* AlInPBi (Pmm2, orthorhombic): r²SCAN mass density 5.562 g/cm³, ⟨d_NN⟩ 2.557 Å, a-axis length 4.252 Å, unit-cell edge length b 4.349 Å, c lattice constant 6.163 Å, average nearest-neighbor distance at the 4-coordinate P site 2.534 Å
* cubic antiperovskite Sr3PbO: r²SCAN mass density 5.851 g/cm³, ⟨d_NN⟩ 2.798 Å, a-axis length 5.167 Å, average nearest-neighbor distance at the 12-coordinate Pb site 3.654 Å [experiment: a = 5.151 Å (cubic antiperovskite)]
* PdRhIn2 (Fm-3m): r²SCAN mass density 10.71 g/cm³, ⟨d_NN⟩ 2.806 Å, a-axis length 6.481 Å, average nearest-neighbor distance at the 8-coordinate Rh site 2.806 Å
* Cu2NiIn (P4/mmm, tetragonal): r²SCAN mass density 9.348 g/cm³, ⟨d_NN⟩ 2.619 Å, a-axis length 3.704 Å, c lattice constant 3.893 Å, average nearest-neighbor distance at the 12-coordinate In site 2.664 Å
* Pb3Ge11 (R3m, rhombohedral): r²SCAN mass density 6.330 g/cm³, ⟨d_NN⟩ 2.531 Å, a-axis length 4.204 Å, c lattice constant 73.03 Å, average nearest-neighbor distance at the 4-coordinate Pb site 2.678 Å
* BeZnAt4 (C2): r2SCAN+D3(BJ) mass density 6.438 g/cm³, ⟨d_NN⟩ 2.568 Å, mean nearest-neighbour (NN) distance of beryllium for a coordination number of 4 2.541 Å, mean nearest-neighbour (NN) distance of zinc for a coordination number of 4 2.705 Å
* Na2Li2SnO4 (C2/m): r²SCAN mass density 3.801 g/cm³, ⟨d_NN⟩ 2.038 Å, a-axis length 10.94 Å, unit-cell edge length b 3.186 Å, c lattice constant 7.720 Å, β angle of the conventional unit cell 128.0 degrees
* LaGaCO (R-3m): HSE06 mass density 6.311 g/cm³, ⟨d_NN⟩ 2.140 Å, a-axis length 3.676 Å, c lattice constant 31.91 Å, average nearest-neighbor distance at the 6-coordinate La site 2.542 Å
* Au2InGaS4 (I-4, tetragonal): r²SCAN mass density 6.484 g/cm³, ⟨d_NN⟩ 2.375 Å, a-axis length 5.721 Å, c lattice constant 11.06 Å, average nearest-neighbor distance at the 4-coordinate Au site 2.513 Å
* ScZrAl4 (F-43m, cubic): r²SCAN mass density 3.809 g/cm³, ⟨d_NN⟩ 2.812 Å, a-axis length 7.523 Å, average nearest-neighbor distance at the 16-coordinate Zr site 3.153 Å
* TaPdNi2Ge2 (P4mm, tetragonal): r²SCAN mass density 10.90 g/cm³, ⟨d_NN⟩ 2.446 Å, a-axis length 3.652 Å, c lattice constant 6.284 Å, average nearest-neighbor distance at the 9-coordinate Ta site 2.714 Å
* AgPdSn (R-3m, rhombohedral): r²SCAN mass density 9.054 g/cm³, ⟨d_NN⟩ 2.714 Å, a-axis length 4.402 Å, c lattice constant 21.84 Å, average nearest-neighbor distance at the 11-coordinate Pd site 2.845 Å
* HfNbRuZn (I4/mmm, tetragonal): r²SCAN mass density 10.94 g/cm³, ⟨d_NN⟩ 2.767 Å, a-axis length 4.445 Å, c lattice constant 13.45 Å, mean nearest-neighbour (NN) distance of hafnium for a coordination number of 8 2.787 Å, mean nearest-neighbour (NN) distance of niobium for a coordination number of 8 2.787 Å
* ZrSn2GeO8 (I-4, tetragonal): HSE06 mass density 6.779 g/cm³, ⟨d_NN⟩ 1.918 Å, a-axis length 4.968 Å, avg. 1NN shell distance (Sn site) 2.115 Å
* VWO5 (P4/n, tetragonal): r2SCAN+D3(BJ) mass density 5.706 g/cm³, ⟨d_NN⟩ 1.723 Å, a-axis length 6.565 Å, mean nearest-neighbour (NN) distance of tungsten for a coordination number of 4 1.773 Å
* ZrSc5Ru2Pt4 (I4/mmm, tetragonal): r²SCAN mass density 10.34 g/cm³, ⟨d_NN⟩ 2.802 Å, a-axis length 4.696 Å, c lattice constant 18.92 Å, mean nearest-neighbour (NN) distance of scandium for a coordination number of 8 2.830 Å, mean nearest-neighbour (NN) distance of zirconium for a coordination number of 8 2.820 Å
* BaSrSn (P4/nmm): r²SCAN mass density 4.453 g/cm³, ⟨d_NN⟩ 3.417 Å, a-axis length 5.443 Å, c lattice constant 8.651 Å, average nearest-neighbor distance at the 4-coordinate Sr site 3.396 Å
* Pt2Si (P4/nmm): r²SCAN mass density 15.40 g/cm³, ⟨d_NN⟩ 2.332 Å, a-axis length 3.807 Å, c lattice constant 6.223 Å, avg. 1NN shell distance (Pt site) 2.702 Å [experiment: Pt2Si (I4/mmm): density = 16.268 g/cm³ (X-ray)]
* CsCdTlF4 (I4mm, tetragonal): r²SCAN mass density 6.181 g/cm³, ⟨d_NN⟩ 2.399 Å, a-axis length 4.436 Å, c lattice constant 14.36 Å, average nearest-neighbor distance at the 6-coordinate Cd site 2.215 Å
* Pd5SiP (P4/mmm): r²SCAN mass density 9.655 g/cm³, ⟨d_NN⟩ 2.508 Å, a-axis length 3.883 Å, c lattice constant 6.742 Å, avg. 1NN shell distance (Pd site) 2.706 Å
* SrSnZnSb2 (Cmc2_1, orthorhombic): PBEsol mass density 6.095 g/cm³, ⟨d_NN⟩ 2.906 Å, average nearest-neighbor distance at the 11-coordinate Sr site 3.531 Å
* CdCu2Zn4 (I4/mmm, tetragonal): r²SCAN mass density 8.209 g/cm³, ⟨d_NN⟩ 2.542 Å, a-axis length 6.411 Å, c lattice constant 4.932 Å, average nearest-neighbor distance at the 20-coordinate Cd site 3.141 Å
* ZrW2SSe5 (P3m1, trigonal): r2SCAN+rVV10 mass density 7.564 g/cm³, ⟨d_NN⟩ 2.563 Å, a-axis length 3.484 Å, c lattice constant 18.50 Å, average nearest-neighbor distance at the 6-coordinate W site 2.562 Å
* In4GaSb5 (Imm2, orthorhombic): r²SCAN mass density 5.577 g/cm³, ⟨d_NN⟩ 2.767 Å, a-axis length 4.577 Å, unit-cell edge length b 22.89 Å, c lattice constant 6.468 Å, average nearest-neighbor distance at the 4-coordinate Sb site 2.804 Å